strontium zinc oxide (SrZnO2) (R-3m), (11-20) face, 3.8 Å film by EV93 -> theoretical band gap Eg 2.8 eV; vs observed: SrZnO2 (Pnma): band gap = 3.95 eV (nanostructure, optical absorption edge)
Mg5In2Sn2, (001) film, about 12 Å thick (on the ordered crystal's own axes) by DFT-LDA -> theoretical band gap Eg 0.0 eV
Mg2YPd4Al (R-3m), (11-20) surface, 9.0 Å film by HISS -> theoretical band gap Eg 0.0 eV
MoReS2Te2 (Cm) by HSE06+D3(BJ) -> theoretical band gap Eg 0.0 eV
Nb5VW4 (P4/mmm), (110) surface, 9.0 Å film by HSE06 hybrid DFT -> theoretical band gap Eg 0.0 eV
CoPd2 (Immm), (0 1 0) face, 9.2 Å film by GGA-PBEsol -> theoretical band gap Eg 0.0 eV
MgZrSe2 (P63/mmc), (11-20) surface, 9.3 Å film by r2SCAN meta-GGA -> theoretical band gap Eg 0.0 eV
Au3Cu2Zr3 (P-62m) by HSE06 hybrid DFT -> theoretical band gap Eg 0.0 eV
Ba4O3S (P-43m) by HSE06 hybrid DFT -> theoretical band gap Eg 3.6 eV
NbO4Rh (I41md) by HSE06 hybrid DFT -> theoretical band gap Eg 2.5 eV
Ti4RuFe3 (P4/mmm), (110) surface, 10.4 Å film by HSE06 hybrid DFT -> theoretical band gap Eg 0.0 eV
Na2RbSe4Ta (I-42m), (1 0 0) face, 11.3 Å film by r2SCAN meta-GGA -> theoretical band gap Eg 2.3 eV
CHf3N4Zr2 (I4/mmm), (1 1 0) face, 4.5 Å film by HSE12s -> theoretical band gap Eg 0.0 eV
CdGa2HfO6 (P-3m1), (11-20) surface, 6.8 Å film by r²SCAN+D3(BJ)-ATM -> theoretical band gap Eg 2.3 eV
L21 InPd2Ti by HSE06 hybrid DFT -> theoretical band gap Eg 0.0 eV
Mn2Fe2Co (R-3m), (10-11) surface, 6.3 Å film by PBEsol+DMFT -> theoretical band gap Eg 0.0 eV
IrOTi3 (Cmcm), (1 1 0) face, 11.4 Å film by r2SCAN meta-GGA -> theoretical band gap Eg 0.0 eV
AsIrZr (Imm2), (1 0 0) face, 4.1 Å film by mBEEF -> theoretical band gap Eg 0.0 eV
Co3Ni2Pt (P3m1), (11-20) face, 5.1 Å film by HSE06 hybrid DFT -> theoretical band gap Eg 0.0 eV
Pd8CuIn2, (100) film, about 13 Å thick (on the ordered crystal's own axes), with Ga for the outermost In by HSE06 hybrid DFT -> theoretical band gap Eg 0.0 eV
In3Al2N3P2 (Cm), (010) surface, 5.4 Å film by HSE06 hybrid DFT -> theoretical band gap Eg 1.4 eV
ordered Ba0.5Ca0.5Rh3Ge2 (P6/mmm) by GGA-PBEsol -> theoretical band gap Eg 0.0 eV
MoPtRuW (Pmmm) by HSE06 hybrid DFT -> theoretical band gap Eg 0.0 eV
Cd3Zn2S5 (C2), (100) surface, 13.4 Å film by HSE06 hybrid DFT -> theoretical band gap Eg 2.1 eV